Calculations on the (110) surface of NiCu5 (C2/m) (9.8 Å film) with r2SCAN meta-GGA yield a work function of 4.49 eV.

Calculations on a trigonal Co2 Rh1(10-10) slab (#164) (film 11.3 angstroms in thickness) with DFT (PBE) yield a work function of 4.62 eV.

With vdW-DF-C09, we obtain for a tetragonal Co1 La1 Si1(100) slab (#129) (film 10.1 angstroms in thickness) a work function of 2.73 eV. In the lab, Co1 La1 Si1 (P4/nmm) shows a work function of 2.7 eV.

Calculations on an orthorhombic B4 Fe1(010) slab (#58) (film 5.3 angstroms in thickness) with DFT (PBE) (remark: doubtful) yield a work function of 5.88 eV.

With DFT (PBEsol), we obtain for a monoclinic ordered GaAs0.25Sb0.75(010) slab (#8) (film 6.4 angstroms in thickness) (remark: doubtful) a work function of 4.73 eV.

With DFT (PBE), we obtain for an α-Fe(111) slab (film 4.1 angstroms in thickness) a work function of 3.90 eV. In the lab, it shows a work function of 4.81 eV (bcc, single crystal, (111) face, photoemission).

With r2SCAN meta-GGA, we obtain for a film, in (110) orientation, of Cd1 Hf1 (approx. thickness: 9 Å, orientation: {100} (parent cubic basis), substitution: Li for outermost Cd) a work function of 3.45 eV.

Calculations on a tetragonal Au4 Cr1(110) slab (#87) (film 13.9 angstroms in thickness) with r2SCAN meta-GGA yield a work function of 4.92 eV.

With DFT (PBEsol), we obtain for a trigonal N3 Nb2(10-10) slab (#164) (film 10.4 angstroms in thickness) a work function of 3.51 eV.

Calculations on a cubic In1 Li1(110) slab (#221) (film 18.9 angstroms in thickness) with r2SCAN+D4 yield a work function of 3.56 eV.

With r2SCAN+D3(BJ)-ATM, we obtain for the (010) surface of Na2LiRh3O6 (C2/m) (4.7 Å film) a work function of 3.65 eV.

With DFT-LDA, we obtain for a triclinic Al4 Mg1(010) slab (#2) (film 14.1 angstroms in thickness) a work function of 3.93 eV.

With WC, we obtain for an orthorhombic C1 Co2(100) slab (#58) (film 8.6 angstroms in thickness) a work function of 4.39 eV.

With PBE+D3(BJ), we obtain for a free-standing 2D crystal of trigonal Hf1 S1 Te1 (#156) (2 monolayers) (remark: doubtful) a work function of 4.83 eV.

With DFT (PBE), we obtain for a rhombohedral Mo2 O1 P2(0001) slab (#166) (film 6.2 angstroms in thickness) a work function of 4.77 eV.

With r2SCAN meta-GGA, we obtain for a monoclinic C4 Hf2 Nb1 Ti1(010) slab (#12) (film 4.8 angstroms in thickness) a work function of 3.74 eV.

Calculations on a free-standing 2D crystal of rhombohedral S2 Ta1 (#166) (5 monolayers) with PBE+D3(BJ) yield a work function of 5.10 eV. Experiment gives S2 Ta1 (P63/mmc) a work function of 5.6 eV.

With DFT (PBE), we obtain for a hexagonal N2 Ta1 Zr1(11-20) slab (#187) (film 9.2 angstroms in thickness) a work function of 3.90 eV.

With DFT (PBE), we obtain for the (110) surface of CoNiSi2 (Pmc21) (8.2 Å film) a work function of 4.46 eV.

With DFT (PBE), we obtain for Nb_Mo in a sheet of Mo1 Se2 (8.33% Nb substitution) (remark: doubtful: the k-mesh, or the interpolation on it, may be too coarse) a work function of 5.38 eV.

With optB88-vdW, we obtain for a rhombohedral C1 Hf2 N3 Ti2(11-20) slab (#166) (film 4.7 angstroms in thickness) a work function of 3.75 eV.

With RPBE, we obtain for a monoclinic ordered TiGe0.5Si1.5(100) slab (#5) (film 4.2 angstroms in thickness) a work function of 3.97 eV.

With DFT (PBE), we obtain for a tetragonal Mo1 N1 Ta1(100) slab (#129) (film 7.7 angstroms in thickness) a work function of 3.97 eV.

With DFT (PBEsol), we obtain for a tetragonal Co1 Ni1 Si4(110) slab (#141) (film 7.6 angstroms in thickness) a work function of 5.04 eV.

Calculations on a tetragonal As2 Cs1 Fe2(101) slab (#139) (film 3.6 angstroms in thickness) with PW91 yield a work function of 3.80 eV. Experimentally, As2 Cs1 Fe2 (122-type iron arsenide, I4/mmm) has a work function of 1.3 eV ((001) face, photoemission spectroscopy).

With DFT (PBE), we obtain for a rock salt InN(110) slab (film 11.5 angstroms in thickness) a work function of 4.43 eV.

With r2SCAN meta-GGA, we obtain for a L12 ZrIr3(111) slab (#221) (film 6.9 angstroms in thickness) a work function of 4.83 eV.

Calculations on a marcasite-type RuTe2(100) slab (film 10.7 angstroms in thickness) with DFT (PBE) yield a work function of 4.51 eV.

Calculations on a free-standing 2D crystal of Ba1 Hf1 Se6 with DFT (PBEsol) (remark: doubtful) yield a work function of 5.71 eV.

Calculations on a free-standing 2D crystal of trigonal Nb1 S1 Se1 (#156) (2 monolayers) with DFT (PBE) (remark: doubtful) yield a work function of 4.91 eV.

With DFT (PBEsol), we obtain for a hexagonal ordered TiSi0.5Ge0.5(11-20) slab (#187) (film 7.0 angstroms in thickness) a work function of 3.47 eV.

Calculations on a sheet of AlTaTe4 with DFT (PBE) (remark: doubtful) yield a work function of 4.64 eV.